DFT results

compound & symmetry & case & theory & remark & result & observed \\
\hline
Cs$_2$SCl$_6$ & Fm$\bar{3}$m, No. 225 & - & SCAN & - & directional harmonic mean hole mass ⟨1/m$_h$*⟩⁻¹ 2.605 mₑ & - \\
Y$_2$AgSn & Amm2, No. 38 & - & HSE03 & - & mean atomic volume 26.8 Å^3/atom & - \\
FeNbF$_6$ & Fm$\bar{3}$m, No. 225 & +1% biaxial strain in the (001) plane, other dimensions held & DFT-PBEsol & - & DOS within ~0.2 eV of E$_F$ 0.625 states/eV per atom; spin polarization P close to the Fermi level -100 %; maximum site-projected spin moment 3.446 μB; E(ε) − E(0) 2.164 meV atom⁻¹; ⟨σ$_∥$⟩ (tension positive) 1.983 GPa & - \\
Cs$_2$TaSI$_5$ & I4mm, No. 107 & - & DFT-HSE06 & - & E$_{form}$ -1.23 eV/atom & - \\
InN & F-43m & - & optB88-vdW & - & mean atomic volume 16.4 Å^3/atom & InN (P63mc): volume = 15.39 Å³/atom (diffraction) \\
ordered LiZnAs$_{0.5}$P$_{0.5}$ & Cm, No. 8 & +1.2% uniaxial strain along [100] & DFT-r2SCAN & without LO-TO splitting & ω$_{max}$(Γ) 344 cm-1 & - \\
Ba2LaAgF8 & I4/mmm & - & DFT-PBEsol & without LO-TO splitting & ω$_{max}$(Γ) 387 cm-1 & - \\
CsNaTeBr4Cl2 & C2 & - & DFT-PBEsol & without LO-TO splitting & ω$_{max}$(Γ) 248 cm-1 & - \\
Ca5Se4Te & I4/m & - & WC & doubtful: it includes the strain energy of another functional's geometry & E$_{form}$ -1.96 eV/atom & - \\
PtNi2Co3 & P4/mmm & - & OFR2 & - & magnetic moment 1.17 μ_B/atom & - \\
Heusler FeCo$_2$Ge & Fm$\bar{3}$m, No. 225 & -0.8% uniaxial strain along [111] & DFT (LDA) & - & DOS within ~0.2 eV of E$_F$ 1.397 states/eV per atom; mean Fermi velocity ⟨v$_F$⟩ 1.873 10⁵ m/s; spin polarization P close to the Fermi level -70.49 %; maximum site-projected spin moment 2.654 μB & - \\
ZnCd$_4$In$_2$S$_8$ & I$\bar{4}$m2, No. 119 & - & PBEsol+D3 & doubtful: it includes the strain energy of another functional's geometry & enthalpy of mixing ΔH$_{mix}$ from the I$\bar{4}$m2 end members Zn$_5$In$_2$S$_8$ and Cd$_5$In$_2$S$_8$ 1.598 meV atom⁻¹ & - \\